Simulation summary

Compound & Symmetry & System & Method & Remark & Result & observed \\
\hline
CaF2-type CoSi2 & - & +0.5% [111] uniaxial strain & r2SCAN & - & volume 12.5 Å³ per atom & unstrained CoSi2 (Fm-3m): volume = 12.87 Å³/atom (diffraction) \\
Cu5Mg2 & I4/mmm & +3% (001) biaxial strain & PBE & - & lattice constant a 3.160 Å; lattice constant c 20.09 Å; density 6.067 g/cm³; mean distance to the nearest neighbour 2.621 Å; shortest distance from Mg to its first shell of neighbours 2.723 Å; longest distance from Mg to its first shell of neighbours 3.160 Å & - \\
Ge9Sn & Imm2 & - & PET-OMat-S (machine-learned potential) & - & bulk modulus 53 GPa & - \\
Be2CaAs2 & P-3m1 & under uniaxial strain of +2% in the [0001] direction, other dimensions fixed & HSE06@PBE & - & calculated band gap 1.42 eV & - \\
RhCo2 & P-3m1 & +1% biaxial strain in the (0001) plane & PBEsol & - & strain normal to the (0001) plane -0.651 % & - \\
GeTi2O6 & C222 & - & optB88-vdW & doubtful: it includes the strain energy of another functional's geometry & formation energy -2.68 eV per atom & - \\
Zn5Y & P6/mmm & constrained to the YNi5 lattice & WC & - & density of states within about 0.2 eV of the Fermi level 0.286 states/eV per atom & - \\
MnCs2O3 & Cmce & - & PBE+U & - & magnetic moment 0.50 μB per atom & - \\
GeSi2O6 & C222 & - & rigid-ion Morse (force field) & - & volume 14.9 Å³ per atom & - \\
InB5P6 & Cm & - & PBEsol & - & density of states within about 0.4 eV of the Fermi level 0.085 states/eV per atom & - \\
GeBi2Sb2Te7 & P3m1 & +2.25% shear strain between [1-100] and [0001] & rev-vdW-DF2 & - & mean distance to the nearest neighbour 3.040 Å; shortest distance from Ge to its first shell of neighbours 2.981 Å; longest distance from Ge to its first shell of neighbours 3.020 Å & - \\
ZnS & Fm-3m & P = 12 GPa & PBEsol & - & density 5.635 g/cm³; mean distance to the nearest neighbour 2.431 Å; shortest distance from Zn to another atom 2.431 Å & ZnS (phase not stated) at ambient pressure: density = 3980 kg/m³ (298 K) \\
WC & R3m & -3.6% (0001) biaxial strain & LDA & - & density of states within about 0.2 eV of the Fermi level 0.354 states/eV per atom; mean Fermi velocity 4.649 10⁵ m/s; energy relative to the unstrained cell 64.23 meV/atom; mean in-plane stress, positive in tension -30.66 GPa & - \\
Sn5Ge4Si & R3m & - & SevenNet-l3i5 (machine-learned potential) & - & volume 29.0 Å³ per atom & - \\
Al2InSb3 & P3m1 & - & HSE06@PBE & - & calculated smallest direct gap 1.376 eV & - \\
c-BN & - & - & revPBE & - & volume 6.0 Å³ per atom & volume = 5.91 Å³/atom (diffraction) \\